PBE0 run on Na6SbBi (space group #187) finished: calculated band gap = 1.2 eV
PW91 run on HfTaC2 (space group R-3m) finished: density of states within about 0.2 eV of the Fermi level = 0.283 states/eV per atom, mean Fermi velocity = 7.390 10⁵ m/s
DFT-PBE run on AlMnLa2O6 (space group #123), pressure: 4 GPa finished: volume = 11 Å³/atom
PET-OMat-S+D3(BJ) (machine-learned potential) run on SnGeO3 (space group #12) finished: volume = 14 Å³/atom
DFT-r2SCAN run on bcc Cu finished: calculated band gap = 0.0 eV; vs experiment: Cu (Fm-3m): band gap = 0 eV (a metal, no gap)
DFT-PBEsol run on NaCdC12 (space group P6/mmm) (remark: doubtful) finished: lattice constant c = 11.33 Å
DFT-PBEsol run on hexagonal diamond Si (space group P63/mmc) finished: lattice constant a = 3.824 Å, lattice constant c = 6.323 Å, density = 2.330 g/cm³, mean distance to the nearest neighbour = 2.347 Å, shortest distance from Si to its first shell of neighbours = 2.347 Å, longest distance from Si to its first shell of neighbours = 2.365 Å; vs experiment: a = 3.8, c = 6.28 Å (δ-Si, α-La type, decompressed from β-Si); Si (diamond, Fd-3m): density = 2.34 g/cm³ (theoretical (fully dense))
DFT (LDA) run on SnIn2CdSb4 (space group #8) (remark: doubtful) finished: density of states within about 0.2 eV of the Fermi level = 0.055 states/eV per atom
MACE-MPA-0 (machine-learned potential) run on ordered Sn0.2Ge0.2Si0.6 (space group #160) (remark: without LO-TO splitting) finished: top optical phonon = 406 cm-1
DFT-PBE run on InNaS2 (space group #166), biaxial ε_∥ = -1.2%, (0001) plane finished: strain normal to the (0001) plane = 0.763 %
PET-OMat-S (machine-learned potential) run on HfZrN2 (space group P-6m2), +2.25% biaxial strain in the (10-10) plane finished: volume = 12 Å³/atom
DFT-PBEsol run on C14 Fe2Ti, biaxial ε_∥ = -2%, (11-20) plane finished: volume = 12 Å³/atom; vs experiment: unstrained Fe2Ti (P63/mmc): volume = 13.00 Å³/atom (diffraction)
DFT-PBEsol run on Ga2YLaO6 (space group #123), pressure: 4 GPa finished: volume = 11 Å³/atom
rVV10 run on ZrTe2 (space group #194) finished: volume = 32 Å³/atom
revPBE+D3(BJ) run on ordered AlP0.5As0.5 (space group #160) finished: energy of formation = -0.5 eV/atom
DFT-PBEsol run on WNb (space group #65) (remark: without LO-TO splitting) finished: top optical phonon = 235 cm-1
MS2 run on Ga2PdLi (space group #225), pressure: 10 GPa finished: density of states within about 0.2 eV of the Fermi level = 0.217 states/eV per atom, mean Fermi velocity = 10.76 10⁵ m/s
DFT (LDA) run on Co2VSi (space group Fm-3m) finished: lowest optical phonon at the zone centre (negative if imaginary) = 162.2 cm⁻¹
PBE+D3(BJ) run on AlCl3 (space group #12) finished: static permittivity = 6
PBEsol+D3 run on TlGaS2 (space group P-6m2) (remark: doubtful: it includes the strain energy of another functional's geometry) finished: energy of formation = -0.4 eV/atom
PBE0@PBE run on GaIn2P3 (space group #44), [010]–[001] shear strain: +4.5% finished: calculated band gap = 2.1 eV
DFT (LDA) run on C, sheet, +2.25% uniaxial strain in its plane, at right angles to a shortest lattice vector finished: energy relative to the unstrained cell = 12.62 meV/atom, uniaxial stress, positive in tension = 7.647 N/m
DFT-r2SCAN run on Pb2BiNbO6 (space group Amm2), -1% biaxial strain in the (010) plane finished: mean electron mass = 0.60 m_e
DFT-r2SCAN run on NaTi2VF11 (space group C2/m) finished: largest spin moment on one atom = 2.480 μB